DFT results

Measurements on unstrained TiO2 (anatase, I41/amd) find a smallest direct gap of 3.98 eV (experiment quoted from earlier work). We ran rev-vdW-DF2 on anatase titania in I4$_1$/amd, tetragonal (+2.4% uniaxial deformation along [001], cell otherwise fixed) and found that its calculated lowest direct bandgap is 2.366 eV.
We ran PBEsol on AgK$_5$Te$_3$ in P$\bar{6}$2m, hexagonal (remark: doubtful) and found that its directionally averaged hole effective mass (harmonic mean) is 3.405 m_e.
In the lab, unstrained SiC (phase not stated) shows an electron mass of 0.6 m_e (mean value). We ran PBEsol on 27R-silicon carbide (-2.4% [1$\bar{1}$00] uniaxial strain) and found that its electron effective mass m* is 0.39 m_e.
We ran PET-OMAD-S+D3(BJ) (machine-learned potential) on HfPtS$_4$ in P2/m, monoclinic and found that its wavenumber of the lowest-lying optical phonon at the Brillouin zone centre (negative if imaginary) is -71.83 1/cm.
When a two-dimensional structure of PTe$_2$TiZr (uniaxially strained in-plane by +1.2%, normal to a shortest lattice vector) is calculated with PW91, the calculated energy band gap is 0.00 eV.
When MoSTe in R3m, rhombohedral (ε$_{biax}$ = +2.4% in the (0001) plane) is calculated with rev-vdW-DF2, the calculated energy band gap is 0.22 eV.
When AlN$_2$Sc in R$\bar{3}$m, rhombohedral (+2% biaxial (0001) strain at constant perpendicular cell length) is calculated with LAK, the calculated energy band gap is 1.11 eV.
We ran r2SCAN+rVV10 on Al$_2$CaSi$_2$ in P$\bar{3}$m1, trigonal (remark: doubtful: it includes the strain energy of another functional's geometry) and found that its formation energy per atom is -0.35 eV per atom.
When Ba$_2$O$_9$SrTi$_3$ in P4/mmm, tetragonal (-3% [100] uniaxial strain) is calculated with PBEsol, the elastic strain energy is 10.71 meV atom⁻¹ and the uniaxial stress σ (positive in tension) is -9.437 GPa.
We ran PBE+D3(BJ) on 1T-HfS2 in P-3m1 and found that its atomic volume is 21.5 Å³/atom.
When Ga$_4$S$_3$Te$_3$ in Immm, orthorhombic is calculated with MACE-MPA-0 (machine-learned potential) (remark: doubtful: it relaxed to a cell whose proportions differ from the given one's by over 8%), the atomic volume is 23.3 Å³/atom.
When AuIn$_3$ in P6$_3$/mmc, hexagonal is calculated with LDA, the electronic density of states near the Fermi level (within about 0.2 eV) is 0.407 states/eV per atom.
We ran MACE-MPA-0 (machine-learned potential) on BaO$_6$Ru$_2$Sr in Amm2, orthorhombic (+3% [100] uniaxial strain) and found that its elastic strain energy is 6.462 meV atom⁻¹ and its uniaxial stress σ (positive in tension) is 5.106 GPa.
When HgSe$_2$Zn in R3m, rhombohedral is calculated with Stillinger-Weber (force field), the atomic volume is 25.3 Å³/atom.
We ran PBEsol on ilmenite-type MgSnO3 in R-3 and found that its electron effective mass m* is 0.29 m_e.
When As$_4$BGa$_2$In in Pm, monoclinic is calculated with PBEsol, the atomic volume is 21.5 Å³/atom.
When SnGe2 in P3m1 is calculated with MACE-MPA-0 (machine-learned potential), the atomic volume is 27.0 Å³/atom.
We ran PET-MAD-S 1.6 (machine-learned potential) on S$_7$Sn$_3$TeTi in R3m, rhombohedral (ε$_{biax}$ = +1.5% in the (0001) plane) and found that its atomic volume is 24.6 Å³/atom.
When Pb6Se5Te in P-6m2 is calculated with r2SCAN, the wavenumber of the lowest-lying optical phonon at the Brillouin zone centre (negative if imaginary) is 19.48 1/cm.
When CoCuFePd in Pmmm, orthorhombic is calculated with BLYP, the electronic density of states near the Fermi level (within about 0.2 eV) is 0.809 states/eV per atom, the average electron speed at the Fermi level is 2.896 10⁵ m/s, the spin polarisation in the vicinity of the Fermi level is -63.50 % and the largest single-site spin moment (m$_{max}$) is 2.916 μB.
When Cd$_6$SSe$_2$Te$_3$ in Cm, monoclinic (ε$_{biax}$ = -1.5% in the (001) plane) is calculated with Stillinger-Weber (force field), the atomic volume is 29.6 Å³/atom.
As measured, unstrained CdAl2Se4 (I-4) has a volume of 25.20 Å³/atom (diffraction). We ran PBEsol on defect chalcopyrite cadmium aluminum selenide (ε$_{biax}$ = +2.4% in the (001) plane) and found that its atomic volume is 25.7 Å³/atom.
We ran PET-OMAD-S (machine-learned potential) on GeSi$_3$Ti$_2$ in Aem2, orthorhombic and found that its formation energy per atom is -0.43 eV per atom.
We ran WC on CHf$_3$N$_4$V$_2$ in R$\bar{3}$m, rhombohedral and found that its electronic density of states near the Fermi level (within about 0.2 eV) is 0.456 states/eV per atom.